Simulation summary

Q: What does DFT-HSE06 give for N-Nb2O5 (-2% equibiaxial strain in (001))?
A: The volume is 13.6 Å3/atom.
Measurements on unstrained Nb2O5 (C2/c) find a volume of 11.91 Å³/atom (diffraction).

Q: What does PET-OMat-S (machine-learned potential) give for AgCu5Ta2Ti2 (P4mm)?
A: The volume is 14.8 Å3/atom.